Yb(CH3ON)2(HCO2)3 (C2): theory against experiment

### Volume
| source | value | notes |
|---|---|---|
| r2SCAN meta-GGA | 9.68 Å³/atom | calculated |
| measured | 9.70 Å³/atom | 293 K, diffraction |